DFT results

* NiAs-type IrSn [P63/mmc], at 1.5 GPa: DFT (PBEsol) calculated band gap E_g 0.0 eV
* NaCsPH [P3m1]: DFT (PBEsol) calculated band gap E_g 1.2 eV
* Mo3TiNb2 [Cmm2]: r2SCAN meta-GGA calculated band gap E_g 0.0 eV
* Ga2CuLiS4 [I-4]: DFT (PBEsol) calculated band gap E_g 1.6 eV
* AuAgRh2Hf8 [I4/mmm]: HSE06 hybrid DFT calculated band gap E_g 0.0 eV
* Ca6SiGeO2 [Imm2]: HSE06 hybrid DFT calculated band gap E_g 0.6 eV [experiment: Ca6SiGeO2 (alloy, Pnma): band gap 0.84 eV (diffuse reflectance)]
* silver metagermanate [Cc]: HSE06 hybrid DFT calculated band gap E_g 1.9 eV [experiment: Ag2GeO3 (phase not stated): band gap 1.8 eV]
* wurtzite zinc oxide: DFT-LDA calculated band gap E_g 0.7 eV [experiment: band gap 3.37 eV (wurtzite, bulk)]
* SnInAu6 [Fm-3m]: rev-vdW-DF2 calculated band gap E_g 0.0 eV
* D019 Ir3Mo, +1.2% biaxial strain in the (11-20) plane: WC calculated band gap E_g 0.0 eV
* ordered InAs0.25Sb0.75 [R3m]: HSE06 hybrid DFT calculated band gap E_g 0.0 eV
* InB2As2Sb [Imm2]: HSE12s calculated band gap E_g 0.0 eV
* La3Cs3S3Te2Se [Cm]: BEEF-vdW calculated band gap E_g 2.0 eV
* HgZn2PbSe2Te2 [Cm]: v2-sregTM calculated band gap E_g 1.0 eV
* AgY2O2 [Fmmm]: HSE06 hybrid DFT calculated band gap E_g 0.0 eV
* strontium thioaluminate [I422], +1.6% biaxial strain in the (110) plane, other dimensions held: DFT (PBEsol) calculated band gap E_g 3.6 eV
* Hf2TiSe6 [C2/m]: HISS calculated band gap E_g 1.0 eV
* LiGeAs [R3m]: r²SCAN+D3(BJ) calculated band gap E_g 0.0 eV
* Ni3PdCd8 [Pm-3m], on the lattice of Ni3PdIn8: MS-PBEl calculated band gap E_g 0.0 eV
* VCaB4 [P6/mmm]: HSE06 hybrid DFT calculated band gap E_g 0.0 eV
* ZrTi2S2Se4 [P3m1], on the lattice of ZrSn2S2Se4: HSE12s calculated band gap E_g 1.0 eV
* zinc germanate [Imma], on the lattice of Zn2SiO4: HSE06 hybrid DFT calculated band gap E_g 3.2 eV [experiment: unstrained Zn2GeO4 (R-3): band gap 4.9 eV (300 K)]
* strontium yttrium niobate [C2/m]: BEEF-vdW calculated band gap E_g 3.3 eV [experiment: Sr2YNbO6 (P21/c): band gap 3.9 eV (powder, diffuse reflectance)]
* ZnHg2Te3 [Imm2]: HSE06 hybrid DFT calculated band gap E_g 0.6 eV
* 2H-tungsten ditelluride: GW (G₀W₀@PBEsol) calculated band gap E_g 1.1 eV [experiment: WTe2 (1T', 6-layer polytype): band gap 0.06 eV (quantum spin Hall monolayer on bilayer graphene/6H-SiC, scanning tunneling spectroscopy)]
* Ga2CuCaSi [Imm2]: HSE12+SOC calculated band gap E_g 0.0 eV
* zinc blende beryllium sulfide, +0.75% biaxial strain in the (110) plane: EV93 calculated band gap E_g 3.7 eV [experiment: unstrained BeS (F-43m): band gap 5.5 eV]
* SnTiZn2O6 [R3], on the lattice of Zn2HfSnO6: HLE16 calculated band gap E_g 3.0 eV
* AuScGe [F-43m], +1.6% uniaxial strain along [111]: r²SCANh calculated band gap E_g 0.6 eV
* ordered GaSb0.625As0.375 [I-4m2]: r2SCAN meta-GGA (remark: doubtful: the gap is so narrow that the bands may be crossed or inverted) calculated band gap E_g 0.0 eV
* MAX-phase SnHf2N: HSE12s calculated band gap E_g 0.0 eV
* half-Heusler CuCdSb: HSE12+SOC calculated band gap E_g 0.0 eV